Simulation summary

When trigonal HfZrS4 (P-3m1, no. 164) (ε_biax = +0.75% in the (0001) plane) is calculated with DFT (LDA), the computed Eg (direct) is 1.236 eV.
We ran evGW@r2SCAN on rhombohedral ScCd3AlO6 (R3m, no. 160) (pressurized to 12 GPa) and found that its computed Eg (direct) is 2.458 eV.
We ran WC on cubic NbIrPb (F-43m, no. 216) and found that its computed Eg (direct) is 1.136 eV.
When rhombohedral In2Ga5Sb7 (R3m, no. 160) is calculated with DFT-HSE06, the computed Eg (direct) is 0.269 eV.
We ran DFT-HSE06 on BaPbTe2 (R3m) and found that its computed Eg (direct) is 1.938 eV and its directional harmonic mean hole mass ⟨1/mh*⟩⁻¹ is 1.161 m_e.
We ran HLE17 on orthorhombic Sc3GaO6 (Cmc21, no. 36) (pressurized to 12 GPa) and found that its computed Eg (direct) is 4.472 eV.
When monoclinic Rb2H2Te (C2/c, no. 15) (+1.6% (100) biaxial strain, out-of-plane dimension fixed) is calculated with optB86b-vdW, the computed Eg (direct) is 2.972 eV.
When monoclinic CaMgAsO4F (C2/c, no. 15) is calculated with RS-DDH, the computed Eg (direct) is 8.026 eV.
We ran r2SCANh on Ba2MgWO6 (Fm-3m) (on the lattice of Ba2CdWO6) and found that its computed Eg (direct) is 4.071 eV.
We ran DD-RSH-CAM on trigonal KLiCdO2 (P3m1, no. 156) and found that its computed Eg (direct) is 3.917 eV.
We ran DFT-PBEsol on monoclinic ScInW2N6 (Pm, no. 6) and found that its computed Eg (direct) is 1.478 eV.
When orthorhombic SrYAgS2Se (Cmcm, no. 63) is calculated with DFT-HSE06, the computed Eg (direct) is 2.553 eV.
When monoclinic Sn2Ge3S2Te3 (Cm, no. 8) (uniaxially strained by +1% along [100]) is calculated with DFT-HSE06, the computed Eg (direct) is 0.843 eV, the energy relative to the unstrained structure is 0.201 meV/atom and the σ_uniaxial (tensile > 0) is 0.234 GPa.
We ran DFT-HSE06 on chalcopyrite CuGaTe2 (I-42d, no. 122) (uniaxially strained by +2% along [100]) and found that its computed Eg (direct) is 1.282 eV, its energy relative to the unstrained structure is 1.651 meV/atom and its σ_uniaxial (tensile > 0) is 0.973 GPa. Experimentally, unstrained CuGaTe2 (chalcopyrite, I-42d) has a band gap of 1.23 eV.
When tetragonal Mg2AgGaTe4 (I-42m, no. 121) is calculated with DFT-HSE06, the computed Eg (direct) is 2.123 eV.
We ran DFT-PBEsol on tetragonal Zr3Pd4As4 (I-42m, no. 121) (in the Zr3Pd4Sb4 lattice) and found that its computed Eg (direct) is 0.780 eV.
When monoclinic SiGeO4 (P2/c, no. 13) is calculated with DFT-HSE06, the computed Eg (direct) is 5.502 eV.
When orthorhombic Ta2O5 (Pmmn, no. 59) (+3% [010] uniaxial strain, lateral dimensions fixed) is calculated with GW (G₀W₀@r2SCAN), the computed Eg (direct) is 4.267 eV. When unstrained Ta2O5 (Amm2) is measured, the band gap is 4.0 eV (powder, diffuse reflectance).
We ran PBEsol+D3(BJ) on rhombohedral In5AlP6 (R3, no. 146) and found that its computed Eg (direct) is 0.934 eV.
When wurtzite BAs (P63mc, no. 186) (+1% (10-10) biaxial strain, out-of-plane dimension fixed) is calculated with DFT-HSE06, the computed Eg (direct) is 2.916 eV. When unstrained BAs (F-43m) is measured, the smallest direct gap is 4.12 eV (298 K, ellipsometry).
We ran DFT (LDA) on cubic K2SiH6 and found that its computed Eg (direct) is 2.282 eV.
When rhombohedral NaYIn2I6 (R3, no. 146) is calculated with r2SCAN+rVV10, the computed Eg (direct) is 3.030 eV.
We ran HISS on alpha-ZnP2 (P43212, no. 96) (+3% (001) biaxial strain, out-of-plane dimension fixed) and found that its computed Eg (direct) is 2.459 eV. When unstrained ZnP2 (P43212) is measured, the smallest direct gap is 2.46 eV (at an unstated temperature).
We ran LDA+SOC on monoclinic Hg3BiClI2 (Pm, no. 6) (in the Cd3BiClI2 lattice) (remark: doubtful: the gap is so narrow that the bands may be crossed or inverted) and found that its computed Eg (direct) is 0.192 eV.